Ba₂Pd₃PtSn₄ in P-4m2; r2SCAN meta-GGA; density 8.57 g/cc
MgSb₆S₈I₄ in P-1; r2SCAN+rVV10; closest Sb–S contact distance 2.47 angstrom; closest Mg–S contact distance 2.60 angstrom; closest Sb–I contact distance 3.03 angstrom
ScNbZn₁₇ in R3m; r2SCAN meta-GGA; ρλ along the worst axis 24.6 ×10⁻¹⁶ Ω m²
Bi₂ZnFeO₆ in P4mm; HSE06 hybrid DFT; maximum absolute site-projected moment within Fe spheres 3.29 Bohr magnetons; maximum absolute site-projected moment within O spheres 0.29 Bohr magnetons
C₂₄H₂₂Cl₂N₄O₆ in P-1; r2SCAN+rVV10; m_e* (DOS) 15 mₑ; N_c at room temperature 1.5e+21 cm^-3; energy distance from the lowest conduction band to the next 1.02 eV; effective hole mass 9.1 mₑ; m_h* (DOS) 8.8 mₑ; valence-band effective DOS at room temperature 6.6e+20 cm^-3
Ba₂Pd₁₂Si₇ in P-6; r2SCAN meta-GGA; average Bader charge of Ba 1.20 e; average Bader charge of Pd -0.49 e; average Bader charge of Si 0.50 e
FeZrCl₆ in C2/c; r2SCAN+U+rVV10; paramagnetic Curie–Weiss temperature -2.3 K
Ag₂CuTaTe₄ in P-42m; r2SCAN+rVV10; Pugh's ratio B/G 1.90; longitudinal sound velocity v_L 2.60 km/s; v_t 1.44 km/s; Debye-averaged speed of sound 1.61 km/s; characteristic Debye temperature Θ 155 K; minimum lattice contribution to the thermal conductivity 0.32 W/(m·K)
C18H18N4O10S2 in P-1; r2SCAN+rVV10; enthalpy of formation -0.31 eV atom⁻¹
La₄PtAsS₂ in P2/m; r2SCAN+rVV10; electron occupation of the 4s subshell per arsenic atom 1.4; As 4s-band center vs. E_F (occupied states) -10.35 eV; electron occupation of the 4p subshell per arsenic atom 3.7; As 4p-band center vs. E_F (occupied states) -2.33 eV; electron occupation of the 3p subshell per sulfur atom 4.5; S 3p-band center vs. E_F (occupied states) -4.32 eV
Sc₄PtC₂ in Cmcm; r2SCAN meta-GGA; C44 41.7 GPa; C55 53.6 GPa; C66 78.9 GPa
Na2Sr7Al6F34 in C2/m; r2SCAN meta-GGA; pressure coefficient of the band gap dE_g/dP 86.5 meV/GPa; calculated V(dE_g/dV) -6.36 eV; calculated direct band gap deformation potential ∂E_g,dir/∂ln V -5.98 eV; hydrostatic bulk modulus 73.6 GPa
TiVMoRh in F-43m; r2SCAN meta-GGA; electron occupation of the 4d subshell per rhodium atom 8.2; Rh 4d-band center vs. E_F (occupied states) -3.79 eV
BaNbS4 in C2/c; r2SCAN+rVV10; Re(ε) at 633 nm 6.0; imaginary part of the dielectric function at 633 nm 3.2
beta-ThAs₂; r2SCAN meta-GGA; N_6d(E_F) of Th in states/(eV·Th atom) 0.077; N_5f(E_F) of Th in states/(eV·Th atom) 0.14; N_4s(E_F) of As in states/(eV·As atom) 0.016; N_4p(E_F) of As in states/(eV·As atom) 0.31
tetragonal YNbO₄; r2SCAN meta-GGA; pressure coefficient of the band gap dE_g/dP -0.1 meV/GPa; calculated V(dE_g/dV) 0.02 eV; calculated direct band gap deformation potential ∂E_g,dir/∂ln V -0.80 eV; hydrostatic bulk modulus 139 GPa
AuGeP₂ in I-42d; r2SCAN meta-GGA; DOS at the Fermi level (SOC included) 0.48 per eV per atom
CsEuZnO₃ in Cmcm; r2SCAN meta-GGA; electron effective mass along [100] 4.3 mₑ; m_e* along c 26 mₑ
Ba₄MgGe₂N₆ in Fddd; r2SCAN meta-GGA; average volume per atom 18.5 Å³/atom
Zr3Nb2Ga3 in P63/mcm; r2SCAN meta-GGA; interband part of Im ε(ω) at a photon energy of 0.5 eV 45; interband part of Im ε(ω) at a photon energy of 0.75 eV 33; interband part of Im ε(ω) at a photon energy of 1 eV 33; interband part of Im ε(ω) at a photon energy of 1.25 eV 28; interband part of Im ε(ω) at a photon energy of 1.5 eV 27; interband part of Im ε(ω) at a photon energy of 2 eV 25
Hf₂TaZn in P4/mmm; r2SCAN meta-GGA; unscreened Drude plasma energy 5.00 eV; minimum unscreened plasma energy over polarizations 2.72 eV; lowest plasmon energy ħω_pl 18.03 eV; solar absorptance of an opaque sample 43 %; T_lum (film thickness 10 nm) 23 %; hyperbolic spectral bandwidth Δ(ħω) 0.00 eV
CaMgF₄ in C2/c; r2SCAN meta-GGA; electron effective mass in a direction tilted 3 degrees from the c axis 0.56 mₑ; effective mass of electrons in the plane perpendicular to that direction 0.59 mₑ
NaScNb(PO₄)₃ in R3c; HSE06 hybrid DFT; calculated band-gap energy 4.18 eV
Cu₆TaVTe₈ in P-4m2; r2SCAN+SOC; spin splitting ΔE_VB 0.00 meV; spin splitting of the conduction band 0.00 meV
Rb₂Ce(BO₃)₂ in R-3m; r2SCAN meta-GGA; average Bader volume per Rb atom 23.7 Å^3; average Bader volume per Ce atom 15.8 Å^3; average Bader volume per B atom 1.7 Å^3; average Bader volume per O atom 16.5 Å^3
Ca3Co2O7 in Cc; r2SCAN+U; hole mass 2° off the ab-plane normal 2.2 mₑ; m*_h,b 11 mₑ; m* of holes at 2° from the a-axis 21 mₑ
TaSi₂ in I4/mmm; r2SCAN meta-GGA; bulk modulus B_0 192 GPa [experiment: TaSi2 (P6422): bulk modulus 192.5 GPa (295 K, resonant ultrasound spectroscopy)]
Li₄RhGeO₆ in C2; r2SCAN meta-GGA; conduction-band effective mass along b 12 mₑ; electron effective mass along [100] 12 mₑ
Sr₂Ca₆La in P-6m2; r2SCAN meta-GGA; largest spin magnetic moment in an atom-centered sphere 0.19 Bohr magnetons
SrLaRu₂Ge₂ in P4mm; r2SCAN meta-GGA; closest Ru–Ge contact distance 2.50 angstrom; closest La–Ru contact distance 3.03 angstrom; closest Sr–Ru contact distance 3.20 angstrom
CuSe₂Cl in P2₁/c; r2SCAN+rVV10 shifted to the HSE06 gap; n(0) 2.78; optical dielectric constant 7.73; refractive index at a wavelength of 589 nm 3.63; double refraction at long wavelengths 0.532; birefringence at 589 nm 1.346; direct absorption onset at α = 1 μm⁻¹ 1.73 eV
LiTl₂VCl₅ in Cmc2₁; HSE06 hybrid DFT; maximum absolute site-projected moment within V spheres 2.51 Bohr magnetons